Computed values

Cr2Se3 (chromium sesquiselenide) [R-3]; r2SCAN; largest spin moment on one atom: 2.643 μB [experiment: ordered moment 2.6 μB (for Cr, 6.5 K, quoted from the magnetic structure study of Adachi et al.)]
Li3CuCr2F12 [P-3]; PBE+U; largest spin moment on one atom: 2.730 μB
Mg2VAlO5 [Cc]; PBE+U; largest spin moment on one atom: 1.880 μB
MnGa2S4 [I-4], spins ferromagnetic; PBEsol; largest spin moment on one atom: 4.044 μB
Pb2TiRuO6 [Pmm2], (001)-plane biaxial strain: -1.6%; HSE06; largest spin moment on one atom: 1.099 μB
AgVAs2O7 [P-1]; PBE+U; largest spin moment on one atom: 1.900 μB
Lu2Co12As7 [P-6]; PBE; largest spin moment on one atom: 0.930 μB
AgFeHf2O6 [R3]; PBE+U; largest spin moment on one atom: 4.295 μB
Cs2Sb2Co2O7 [C2/m]; PBE+U; largest spin moment on one atom: 2.930 μB
LaMn2NiIn6 [Pmmn]; PBE; largest spin moment on one atom: 2.980 μB
Mn3TeO6 (trimanganese tellurate) [R-3], (11-20)-plane biaxial strain: -2.25%; LDA+U (remark: not the ground state); largest spin moment on one atom: 4.494 μB
CdCrV3O10 [C2/m]; PBE+U; largest spin moment on one atom: 2.860 μB
KCaVO4 [Cmcm]; PBE+U; largest spin moment on one atom: 0.000 μB
Na11Tl3Mn2O9 [P3]; r2SCAN; largest spin moment on one atom: 4.360 μB
VCuCl2F [P2/m]; HSE03; largest spin moment on one atom: 2.095 μB
MgFeF4 [Cmmm], ε_[001] = -2.25%, uniaxial; PBEsol; largest spin moment on one atom: 3.578 μB; energy relative to the unstrained cell: 1.935 meV/atom; uniaxial stress, positive in tension: -2.122 GPa
MgCoO2 [Pmc21], (001)-plane biaxial strain: -2.25%; r2SCAN0; largest spin moment on one atom: 2.669 μB
Mg2Cu2SiGeO8 [Imm2]; PBE; largest spin moment on one atom: 0.738 μB
CaMnZnF6 [P-31c]; PBE+U; largest spin moment on one atom: 4.680 μB
La2NiSnO6 [P21/c]; r2SCANh; largest spin moment on one atom: 1.712 μB
Cs2LiFeF6 [P-3m1], in the Rb2LiFeF6 lattice; PBE+U; largest spin moment on one atom: 4.256 μB
AgCrHfS4 [P2/m], under uniaxial strain of +1.6% in the [100] direction, other dimensions fixed; PBEsol; largest spin moment on one atom: 2.783 μB; energy relative to the unstrained cell: 1.764 meV/atom; uniaxial stress, positive in tension: 1.950 GPa
Li3Fe3PdO8 [R-3m], (0001)-plane biaxial strain: -0.8%; r2SCAN; largest spin moment on one atom: 4.109 μB; energy relative to the unstrained cell: 1.506 meV/atom; mean in-plane stress, positive in tension: -2.756 GPa
Cd3CoC4O12 [R-3]; r2SCAN; largest spin moment on one atom: 2.730 μB
LiGaVO4 [C2/c]; PBE+U; largest spin moment on one atom: 1.010 μB
CoCl2 (cobaltous chloride), 2D sheet, uniaxially strained by +1.5% along a shortest lattice vector; r2SCAN; largest spin moment on one atom: 2.631 μB; energy relative to the unstrained cell: 0.784 meV/atom; uniaxial stress, positive in tension: 0.546 N/m
PrBi2O4I [P4/mmm], +1% uniaxial strain along [100]; HSE06; largest spin moment on one atom: 1.919 μB
ScBi2FeO6 [R3], +1.5% uniaxial strain along [0001], other dimensions held; PBE (remark: not the ground state); largest spin moment on one atom: 4.138 μB
GdOs2AlC [Cmcm]; PBE+U; largest spin moment on one atom: 6.900 μB
CdI2-type cobaltous bromide; LDA; largest spin moment on one atom: 2.335 μB [experiment: ordered moment 2.8 μB (for Co, neutron diffraction)]
tetragonal PbVO3, ferromagnetic (110) sheets with alternating magnetization; optB86b-vdW; largest spin moment on one atom: 0.881 μB
cobalt blue (CoAl2O4); PBEsol (remark: not the ground state; doubtful); largest spin moment on one atom: 2.352 μB [experiment: ordered moment 1.9 μB (spinel, for Co, collinear, along [001])]